First-principles data

| Compound | Symmetry | Case | Theory | Remark | Result | experimental value |
|---|---|---|---|---|---|---|
| scandium molybdenum arsenide (Sc6MoAs2) | P-62m | - | r2SCAN+SOC | - | volume 21 Å³ per atom | - |
| Ti2Cu3Al3 intermetallic | Pmmm | In-for-Al substitution (In_Al) (site 2 of 3), 1 in 12 | PET-OMat-S (machine-learned potential) | - | substitution energy 0.7 eV | - |
| MnFe5Ni4 intermetallic | P4mm | (110) face, 5.2 Å film | GGA-PBEsol | - | density of states within about 0.2 eV of the Fermi level 1.066 states/eV per atom; spin polarisation near the Fermi level -51.28 %; largest spin moment on one atom 3.825 μB | - |
| Mn3Fe intermetallic | - | (0001) thin film, about 12 Å thick ({0001} on the underlying hexagonal axes), with Ni for the outermost Fe | GGA-PBEsol | - | mean distance to the nearest neighbour 2.334 Å; height between the outermost atoms 9.824 Å; distance from a replaced site to the nearest atom of the rest of the film 2.415 Å | - |
| In6NP5 | P3m1 | Si-for-N substitution (Si_N), 1 in 4 | LDA | doubtful: it includes the strain energy of another functional's geometry | substitution energy 0.4 eV | - |
| K5HBr4 | I4/mmm | (001) face, 16.0 Å film | r²SCAN | - | ionization energy 4.6 eV | - |
| HfGaAl2 intermetallic | I4/mmm | neutral vacant Hf site (Va_Hf), 36-atom cell | r²SCAN | - | density of states within about 0.4 eV of the Fermi level 0.323 states/eV per atom | - |
| BiSeI | Pnma | - | r²SCAN | - | lattice constant a 8.962 Å; lattice constant b 4.259 Å; lattice constant c 11.01 Å | a = 8.697, b = 4.221, c = 10.574 Å (293 K, diffraction, on the paper's own axes) |
| FeCo2NiB4 | Pm | Ru substituting for Fe, 1 in 4 | BEEF-vdW | - | density of states within about 0.4 eV of the Fermi level 0.401 states/eV per atom | - |
| 1T-TiTe2 | - | Ta-for-Ti substitution (Ta_Ti), 1 in 9 | PET-OMat-S (machine-learned potential) | doubtful: it includes the strain energy of another functional's geometry | substitution energy 1.1 eV | - |
| Mg8Ga2SnPb | I4/mmm | - | r2SCAN+D3(BJ) | - | formation energy -0.2 eV per atom | - |
| BaPtAuBiSb | P21/m | - | r²SCAN | - | reflectance at 589 nm 47.07 %; refractive index at 589 nm 2.899; extinction coefficient at 589 nm 2.589; refractive index at 193 nm 1.417; extinction coefficient at 193 nm 1.933 | - |